Calculated properties

Task: estimate the r2SCAN result for LaScSe2 (space group R3m).
Answer: average DOS within approximately ±0.2 eV of the Fermi level 0.386 states/eV per atom, Fermi-surface average of vF 3.095 10⁵ m/s, polarization-averaged intraband plasma energy 2.145 eV, mean ρ0 × λ over crystal directions 40.85 10⁻¹⁶ Ω m², in-plane ρλ product 35.48 10⁻¹⁶ Ω m² and ρλ along the c-axis 58.58 10⁻¹⁶ Ω m²

Q: What does SOGGA give for Ta2W4Mo (space group R-3m)?
A: The average DOS within approximately ±0.2 eV of the Fermi level is 0.381 states/eV per atom.

Task: estimate the WC result for BaAl2Ge2 (space group I4/mmm).
Answer: cell volume per atom 23 Å³ per atom
Measurements on BaAl2Ge2 (I4/mmm) find a volume of 23.56 Å³/atom (diffraction).

Q: What does r2SCAN give for KHI2 (space group P6_3/mmc)?
A: The cell volume per atom is 46 Å³ per atom.

Task: estimate the SCAN result for BaGeSi (space group P-6m2) (remark: doubtful).
Answer: Fermi-surface average of vF 5.011 10⁵ m/s

Q: What does r2SCAN give for CaPtP (space group P-6m2)?
A: The mass density is 7.414 g cm⁻³, the mean NN distance is 2.604 angstrom, the a-axis length is 4.043 angstrom, the lattice constant c is 4.211 angstrom and the ⟨dNN⟩ (Pt site, 3-fold coordination) is 2.334 angstrom.

Task: estimate the PBEsol result for VMoP2 (space group Pmc2_1) (2/2 superlattice).
Answer: E_f -0.9 eV/atom

Task: estimate the r²SCAN+D3(BJ)-ATM result for AgPN2 (space group I-42d).
Answer: average electronic part of the relative permittivity 5.513, directionally averaged long-wavelength refractive index 2.348 and birefringence Δn (ne − no) -0.057

Task: estimate the rev-vdW-DF2 result for 3R-molybdenum(IV) sulfide (space group R3m) (-2.4% (0001) biaxial strain).
Answer: (0001) out-of-plane strain 1.523 %

Q: What does LDA give for AgGaCl3Br (space group P1) (+2% uniaxial strain along [100]) (remark: doubtful: it relaxed to a cell whose proportions differ from the given one's by over 8%)?
A: The cell volume per atom is 26 Å³ per atom.

Task: estimate the SCAN result for SrTiIr (space group P4/nmm).
Answer: average DOS within approximately ±0.2 eV of the Fermi level 1.022 states/eV per atom

Q: What does PBEsol give for VAu2 (space group I4/mmm) (remark: not the ground state)?
A: The E_f is 0.0 eV/atom.